Computed values

With HSE, we obtain for AgGeP2 in I-42d a V/N of 21.2 Å3/atom. Calculations on tetragonal SrCuO2 with r²SCAN yield a mean density of states in a window of roughly ±0.2 eV centred on EF of 0.175 states/eV per atom, a mean carrier speed at the Fermi energy of 6.890 10⁵ m/s, a Voigt–Reuss–Hill shear modulus of 74.01 GPa, an aggregate Young's modulus Y (VRH) of 185.2 GPa, a stiffness matrix element C11 of 272.3 GPa and a stiffness matrix element C12 of 122.7 GPa. With AM05, we obtain for Sr2AsCl in R-3m a directional harmonic mean hole mass ⟨1/mh*⟩⁻¹ of 0.600 m0, a Voigt–Reuss–Hill shear modulus of 19.82 GPa, an aggregate Young's modulus Y (VRH) of 49.40 GPa, a stiffness matrix element C11 of 66.53 GPa and a stiffness matrix element C12 of 20.89 GPa. With GGA-PBEsol, we obtain for AlNbO4 (aluminum niobate) in P2/c an electron effective mass of 1.34 m0. Calculations on GaAlB2AsP3 in Pm with GGA-PBEsol yield a ΔEf of -0.16 eV atom⁻¹. Calculations on LaY2HfO (lanthanum yttrium hafnium oxide) in P4/mmm with GGA-PBEsol yield a ΔEf of -1.10 eV atom⁻¹. Calculations on CuO in P3m1 with optB88-vdW yield a mean density of states in a window of roughly ±0.2 eV centred on EF of 1.185 states/eV per atom. With GGA-PBEsol, we obtain for cristobalite-type boron arsenate ((110) in-plane biaxial strain of +1.2%) a strain energy of 0.955 meV per atom and an average of the two in-plane principal stresses (tension taken as positive) of 1.440 GPa. With HISS+SOC, we obtain for intermetallic CaAgAl6 in P4/mmm a calculated band gap of 0.00 eV. With r2SCAN+rVV10, we obtain for Sc4SeS3Cl4 in Fmm2 a V/N of 23.4 Å3/atom. Calculations on intermetallic ZrTi3Ag4 in P4mm with r²SCAN yield a phonon resistivity ρph perpendicular to c at T = 300 K of 20.15 μΩ·cm, a phonon-induced electrical resistivity in the c direction at 300 K of 28.66 μΩ·cm and an electron mean free path λ (300 K) of 7.034 nm. Calculations on CaNi2Si (calcium nickel silicide) in P63/mmc with PET-OMat-S (machine-learned potential) yield a V/N of 16.8 Å3/atom. Experimentally, it has a volume of 17.16 Å³/atom (diffraction). Calculations on Ta2Ge3 (tantalum germanide) in I4/mmm with GGA-PBEsol (remark: without LO-TO splitting) yield a maximum zone-center phonon frequency (no LO-TO splitting) of 198 1/cm. Calculations on Si3GeC6 in Cm (-0.75% biaxial strain in the (100) plane) with HSE yield a V/N of 9.9 Å3/atom. With r²SCAN, we obtain for CaYAgTe3 (calcium yttrium silver telluride) in Cmcm a V/N of 29.9 Å3/atom. Calculations on Ni2GeO4 (nickel germanate) in Fd-3m with HSE yield a calculated band gap of 3.78 eV.